Ba4InAs3Te (space group Cmmm) by r2SCAN+rVV10 -> magnetic moment 0.00 μB per atom
Pt2Bi5 (space group C2/c) by r2SCAN+rVV10 -> formation energy -0.18 eV per atom
trigonal LaGdUO6 (space group P-3m1, trigonal) by HSE -> calculated band gap 3.04 eV
LaNiF6 (space group P-1) by r2SCAN+U -> shear modulus 37 GPa, Young's modulus 97 GPa
PbScS2 (space group R-3m) by r²SCAN -> density 5.26 g/cm³, cohesive energy 4.64 eV/atom, states at Fermi level 0.149 per eV per atom
rhombohedral Sc6SeO12 (space group R-3, rhombohedral) by r²SCAN -> shear modulus 87 GPa, Young's modulus 225 GPa
hexagonal digallium tritelluride (Ga2Te3) (space group P61, hexagonal) by r2SCAN+rVV10 -> magnetic moment 0.00 μB per atom
orthorhombic LuCoGa (space group Pnma, orthorhombic) by r²SCAN -> shear modulus 49 GPa, Young's modulus 125 GPa
triclinic Cs3K(TeO3)2 (space group P-1, triclinic), (100) surface plane by HSE06, as a correction to r2SCAN+rVV10 (remark: about 0.7 eV less on a face of like energy) -> ionisation energy by HSE06 5.30 eV, electron affinity by HSE06 0.74 eV
orthorhombic aluminum arsenide (AlAs) (space group Pbam, orthorhombic) by HSE -> calculated band gap 2.29 eV; vs experiment: AlAs (F-43m): band gap = 2.16 eV
monoclinic Ba5Bi2Te2 (space group P21/c, monoclinic) by r2SCAN+rVV10 -> magnetic moment 0.00 μB per atom
monoclinic LiCuO2 (space group P21/c, monoclinic) by HSE -> calculated least direct gap 2.51 eV
monoclinic La2OSe2 (space group P21/c, monoclinic) by r²SCAN -> volume 26.5 Å³ per atom
triclinic Be31InPTe31 (space group P1, triclinic) by r²SCAN -> density 4.98 g/cm³, energy above competing phases 11 meV/atom, cohesive energy 3.48 eV/atom
tetragonal HfNi2Pt (space group P4/mmm, tetragonal), (100) surface plane, no spin by r²SCAN -> surface energy 2.44 J/m²
orthorhombic Sc2ZrMoN4 (space group Pmmn, orthorhombic) by r²SCAN -> bulk modulus 261 GPa